DFT results

rhombohedral CsRb₂Cu₃(AsO₄)₂ (R3̄m) was studied in HSE06, where its calculated band gap equals 3.46 eV.

Within HSE06, tetragonal CuGa₂AsSe₂ (I4̄m2) is found to have a calculated band gap of 0.89 eV.

Within HSE06, triclinic Cs₁₂Ag₅BiCuV₅Te₂₄ (P1) is found to have a calculated band gap of 1.32 eV.

Within DD-r2SCANH with spin-orbit coupling, tetragonal HgZnSn₂P₄ (I4̄2m) is found to have a calculated band gap of 0.71 eV.

tetragonal Y₂BeB₂O₇ (P4̄2₁m) was studied in HSE06, where its calculated band gap equals 7.08 eV.

When FeAl (Pm-3m) is measured, the band gap is 0 eV (metallic, no gap). FeAl (R-3m) was studied in r2SCAN, where its calculated band gap equals 0.00 eV.

Within r2SCAN, monoclinic NaLaS₂ (C2/m) is found to have a calculated band gap of 2.39 eV.

monoclinic Sn(SO₄)₂ (P2₁/c) was studied in r2SCAN, where its calculated band gap equals 3.43 eV.

cubic spinel ZnIn₂O₄ was studied in HSE06, where its calculated band gap equals 2.95 eV.

orthorhombic CdZn(NH₂)F₃ (Cmc2₁) was studied in HSE06, where its calculated band gap equals 4.09 eV.

Within HSE06, rhombohedral LiLa₂CoO₆ (R3̄) is found to have a calculated band gap of 1.84 eV.

Within HSE06, tetragonal BaSrLuSi₂O₂S₄F₃ (P4̄m2) is found to have a calculated band gap of 4.09 eV.